DFT results

monoclinic BaSr5O6 (space group C2/m) was studied in HSE, where its cell volume per atom equals 17.9 A^3/atom.
monoclinic In8Bi2AsP3 (space group Pm) was studied in PET-MAD-S 1.6 (machine-learned potential), where its cell volume per atom equals 25.2 A^3/atom.
Within PET-MAD-S 1.6+D3(BJ) (machine-learned potential), urea phase IV (CH4N2O) (at 0.5 GPa) (remark: doubtful: it relaxed to a cell whose proportions differ from the given one's by over 8%) is found to have a cell volume per atom of 7.8 A^3/atom.
Within GFN1-xTB (tight binding), monoclinic Ti6C5S (space group C2/m) is found to have a cell volume per atom of 10.7 A^3/atom.
Within vdW-DF2, hexagonal MoRuCo (space group P63/mmc) (+2.25% uniaxial strain along [1-100]) is found to have a cell volume per atom of 14.3 A^3/atom.
Within GGA-PBEsol, InCuFe2S4 (space group I-42m) is found to have a cell volume per atom of 18.9 A^3/atom.
tetragonal CrPt7 (space group I4/mmm) (+3% uniaxial strain along [001]) was studied in SevenNet-l3i5 (machine-learned potential), where its cell volume per atom equals 15.6 A^3/atom.
monoclinic Co5Cu (space group P2/m) was studied in GGA-PBEsol, where its cell volume per atom equals 10.5 A^3/atom.
tetragonal MgLi2SnS4 (space group I-42m) was studied in GGA-PBEsol, where its cell volume per atom equals 21.7 A^3/atom.
tetragonal RhPd4Zn5 (space group P4/mmm) (+3% uniaxial strain along [001]) was studied in GGA-PBEsol, where its cell volume per atom equals 13.7 A^3/atom.
tetragonal CoAu2Pd (space group P4/mmm) was studied in MACE-MPA-0 (machine-learned potential), where its cell volume per atom equals 15.7 A^3/atom.
Within GGA-PBEsol, rhombohedral Ag3HfF7 (space group R3m) is found to have a cell volume per atom of 13.8 A^3/atom.
Within GGA-PBEsol, rhombohedral AlBSb2 (space group R3m) is found to have a cell volume per atom of 23.4 A^3/atom.
cubic BaPdZn3 (space group Pm-3m) (at 2 GPa) was studied in LDA, where its cell volume per atom equals 21.0 A^3/atom.
Within PET-MAD-S 1.6 (machine-learned potential), tetragonal Y4Rh3Pt (space group P4/mmm) (+3% biaxial strain in the (110) plane) is found to have a cell volume per atom of 20.9 A^3/atom.
Within rev-vdW-DF2, orthorhombic TaW3Se8 (space group Pmm2) (+1.6% biaxial strain in the (010) plane) is found to have a cell volume per atom of 21.4 A^3/atom.
Within r²SCAN, orthorhombic LaYbSe2S (space group Cmc21) (+0.75% uniaxial strain along [010]) is found to have a cell volume per atom of 25.9 A^3/atom.
orthorhombic Pt5Al3 (space group Cmmm) was studied in MACE-MPA-0 (machine-learned potential), where its cell volume per atom equals 14.8 A^3/atom.
Within PET-MAD-S 1.6 (machine-learned potential), monoclinic Bi2YS4Cl (space group C2/m) (at 1.5 GPa) is found to have a cell volume per atom of 23.9 A^3/atom.
tetragonal Cr3Rh4 (space group I4/mmm) (+3% biaxial strain in the (001) plane) was studied in GGA-PBEsol, where its cell volume per atom equals 13.0 A^3/atom.
tetragonal Pd2C (space group I4/mcm) was studied in mBEEF (remark: doubtful), where its cell volume per atom equals 12.2 A^3/atom.
LaAlS3 (space group R-3c) (+1.5% uniaxial strain along [1-100]) was studied in PET-MAD-S 1.6 (machine-learned potential), where its cell volume per atom equals 20.7 A^3/atom.
LiBa2CuAs2 (space group P-6m2) was studied in PET-OMat-S (machine-learned potential), where its cell volume per atom equals 26.5 A^3/atom.
Within HSE, Fr4K2ICl5 (space group P-3m1) (at 2 GPa) is found to have a cell volume per atom of 38.7 A^3/atom.
Within SCAN+rVV10, trigonal lithium hexafluorohafnate (space group P-31m) is found to have a cell volume per atom of 10.5 A^3/atom. Experimentally, it has a volume of 11.06 Å³/atom (293 K, diffraction).
hexagonal Zr5As4 (space group P63/mcm) was studied in PET-MAD-S 1.6 (machine-learned potential), where its cell volume per atom equals 19.0 A^3/atom.
trigonal Hf2ZrSe3Te3 (space group P3m1) was studied in rev-vdW-DF2, where its cell volume per atom equals 27.3 A^3/atom.
β-W-type Nb3In (+2% biaxial strain in the (001) plane) was studied in r²SCAN, where its cell volume per atom equals 19.1 A^3/atom. Measurements on unstrained Nb3In (Pm-3n) find a volume of 18.64 Å³/atom (diffraction).
rhombohedral CdAl4Sb4Se (space group R3m) (-2.4% uniaxial strain along [11-20]) was studied in PET-MAD-S 1.6+D3(BJ) (machine-learned potential), where its cell volume per atom equals 28.6 A^3/atom.
rhombohedral Rh2CoPtAl4 (space group R-3m) (+1% biaxial strain in the (0001) plane) was studied in MACE-MPA-0 (machine-learned potential), where its cell volume per atom equals 13.5 A^3/atom.
Within MACE-MPA-0+D3(BJ) (machine-learned potential), tetragonal Ba2OTe (space group P4/nmm) (-1% biaxial strain in the (001) plane) is found to have a cell volume per atom of 31.5 A^3/atom. When unstrained Ba2OTe (P4/nmm) is measured, the volume is 31.49 Å³/atom (200 K, diffraction).
Li2SnI4 (space group P1) (P1 order with 62% unlike pairs) was studied in PET-OMAD-S+D3(BJ) (machine-learned potential), where its cell volume per atom equals 30.2 A^3/atom.